DFT results

When $\mathrm{P_{O}}$ (site 4 of 6) in AlNbO$_4$ (P2) (site fraction 1/24) is calculated with DSH (remark: doubtful: differences from other cells or methods may come from unequal k-meshes, smearings or other settings), the largest local spin magnetic moment μ$_{spin}$ is 0.487 μB.

We ran HSE12s on $\mathrm{Zr_{Hf}}$ in Mg$_2$HfIn (P4/mmm) (site fraction 1/8) and found that its density of electronic states g(E) within roughly 0.4 eV on either side of the Fermi level is 0.379 states/eV per atom.

We ran PET-OMat-S (machine-learned potential) on a hexagonal La$_2$O$_2$S(11$\bar{2}$0) slab (P$\bar{3}$m1) (d$_{slab}$ = 6.0 Å) and found that its surface energy per unit area is 0.9 J/m^2.

We ran AM05 on $\mathrm{Au_{Pd}}$ in Pd$_2$Cu$_3$ (C2/m) (site fraction 1/12) (remark: doubtful: it includes the strain energy of another functional's geometry) and found that its substitution energy E$_{sub}$ is 0.2 eV.

When In$_4$P$_3$As (P3m1) is calculated with HSE, the theoretical E$_g$^dir is 1.050 eV.

We ran HSE on a (110) film of HfAgCuIn (about 14 Å thick) and found that its theoretical bandgap energy is 0.0 eV.

When S substituting for Te (site 3 of 4) in BiTe2 (C2/m) (1 in 24) is calculated with PET-OMAD-S+D3(BJ) (machine-learned potential), the substitution energy E$_{sub}$ is -0.3 eV.

When Hf$_3$Ru$_2$Ir (P4/mmm) is calculated with PET-OMat-S (machine-learned potential), the enthalpy of formation is -0.8 eV atom⁻¹.

We ran AM05 on the (11-20) surface of HfZrCN (P3m1) (6.4 Å film) and found that its density of electronic states g(E) within roughly 0.2 eV on either side of the Fermi level is 0.416 states/eV per atom.

When Sr$_2$Ag (Pnma) is calculated with HSE (remark: doubtful: it includes the strain energy of another functional's geometry), the enthalpy of formation is -0.2 eV atom⁻¹.

We ran HISS on an InGa$_3$N$_3$As(010) slab (Cm) (d$_{slab}$ = 5.2 Å) and found that its theoretical bandgap energy is 1.8 eV.

We ran PBE0 on BaRh4SO7 (R-3m) (far pair) (remark: doubtful: it includes the strain energy of another functional's geometry) and found that its binding energy E$_b$ of the defect pair (negative for attraction) is -0.055 eV.

We ran PET-OMat-S (machine-learned potential) on Ti$_8$Co$_7$Ir (I4/mmm) and found that its average volume per atom is 14 Å³/atom.

When a (100)-oriented film of Mg$_2$TaN$_3$ (t$_{film}$ ≈ 10 Å, surface ∥ parent {11-20}_hex, Ca replacing the outermost Mg) is calculated with TM, the electron affinity (EA) is 1.2 eV.

When NbW3S4Te4 (Pm) is calculated with LDA, the density of electronic states g(E) within roughly 0.4 eV on either side of the Fermi level is 0.423 states/eV per atom.

We ran r²SCAN on CsRbCdNiF$_6$ (F$\bar{4}$3m) (remark: not the ground state) and found that its incompressibility is 75 GPa.

When the (10-11) surface of SrTiO3 (R-3) (13.3 Å film) is calculated with r2SCAN+D3(BJ), the theoretical E$_g$^dir is 4.133 eV. Experiment gives bulk SrTiO3 (cubic perovskite, Pm-3m) a smallest direct gap of 3.77 eV (single crystal, 300 K, spectroscopic ellipsometry).

We ran HSE on La2Fe2SiGe3 (Pm) and found that its theoretical bandgap energy is 0.0 eV.

When $\mathrm{Bi_{Se}}$ (site 1 of 3) in TaW$_3$Se$_6$Te$_2$ (Pmm2) (2.78% Bi doping) is calculated with rVV10, the density of electronic states g(E) within roughly 0.4 eV on either side of the Fermi level is 0.366 states/eV per atom.

When the (010) surface of Mg2CdO3 (Cc) (10.1 Å film) is calculated with HSE, the valence band maximum below the vacuum level is 6.3 eV.

When a free-standing 2D crystal of InAlS$_3$ (Cmc2$_1$) (2 layers thick) is calculated with HISS, the theoretical E$_g$^dir is 3.763 eV.

When an Y$_2$AuP$_2$O(110) slab (C2/m) (d$_{slab}$ = 3.8 Å) is calculated with GGA-PBEsol, the surface energy per unit area is 1.0 J/m^2.

We ran WC on a (001)-oriented film of TaPt$_2$ (≈10 Å thick, Pt → Ag substitution at the outermost Pt sites) and found that its vacuum work function is 4.8 eV.

We ran HSE on Hf2Ta2GaSi (C2) and found that its theoretical bandgap energy is 0.0 eV.

When a scheelite-type LuVO$_4$(101) slab (I4$_1$/a) (d$_{slab}$ = 13.5 Å) is calculated with r2SCAN+rVV10, the valence band maximum below the vacuum level is 6.3 eV.

When perovskite YGaO$_3$ (Pnma) is calculated with r2SCAN+D3(BJ)-ATM, the average volume per atom is 11 Å³/atom.

We ran r²SCAN on cubic perovskite CsCdF3 (Pm-3m) and found that its unit cell dimension a is 4.487 Å. Experiment gives it a = 4.467 Å (cubic perovskite, 300 K, synchrotron powder x-ray diffraction).

We ran r²SCAN on CoSi$_{31}$ (R3) (short dopant–dopant distance) (remark: doubtful) and found that its binding energy E$_b$ of the defect pair (negative for attraction) is 0.410 eV.

We ran HSE on a Ta$_2$MoPd(110) slab (P4/mmm) (d$_{slab}$ = 6.9 Å) (remark: doubtful: it includes the strain energy of another functional's geometry) and found that its surface energy per unit area is 2.4 J/m^2.

We ran HSE on neutral $\mathrm{Ta_{Nb}}$ (site 2 of 2) in Ta$_3$Nb$_2$CrC$_6$ (P3m1) (48-site supercell) and found that its density of electronic states g(E) within roughly 0.4 eV on either side of the Fermi level is 0.246 states/eV per atom, its degree of spin polarisation around E$_F$ is -10.33 %, its net spin magnetisation per cell is 9.407 μB and its largest local spin magnetic moment μ$_{spin}$ is 2.492 μB.

When a VW$_3$CN$_3$(11$\bar{2}$0) slab (P3m1) (d$_{slab}$ = 7.1 Å) is calculated with r²SCAN, the density of electronic states g(E) within roughly 0.2 eV on either side of the Fermi level is 0.411 states/eV per atom.

We ran HSE on half-Heusler TaCoSn (F-43m) (remark: doubtful: it includes the strain energy of another functional's geometry) and found that its enthalpy of formation is -0.2 eV atom⁻¹.